crystal	space group	case	theory	calculated smallest valence-to-conduction band gap at the same k-point [eV]	measured
Ga2AlN3	Imm2	-1% biaxial strain in the (001) plane	vdW-DF-cx	2.612	Ga2AlN3 (alloy, P63mc): band gap 4.09 eV (film, photoluminescence peak)
AgBO2	#122	-	DSH	4.615	-
Sr2AlO3H	I4mm	+3% biaxial strain in the (110) plane	HISS+SOC	6.429	-
Cd2AsI	#122	1 GPa	CAM-B3LYP	3.845	-
PbCdCu2S4	#121	using the Cu2CdGeS4 cell parameters	HISS+SOC	0.618	-
Al2GaAs2Sb	#119	6 GPa	HSE06	1.925	-
Al6As5Sb	#156	+3% biaxial strain in (0001), no Poisson relaxation	WC	0.517	-
AlLaPAs	#115	-	HSE06	0.424	-
ordered In0.5Ga0.5S0.25Se0.75	#6	-3% biaxial strain in (001), no Poisson relaxation	DD-r2SCANH	2.251	-
SnSi2Ge3	#119	-1% uniaxial strain parallel to [001]	LC-ωPBE	5.064	-
CdPbBr2I2	#12	under +2.25% shear between [010] and [001]	r2SCAN+D3(BJ)	3.272	-
ordered Mg0.5Zn0.5O	#141	-2.4% uniaxial strain parallel to [001]	MGGAC	4.313	Mg0.5Zn0.5O (alloy, P63mc): band gap 4.5 eV (film)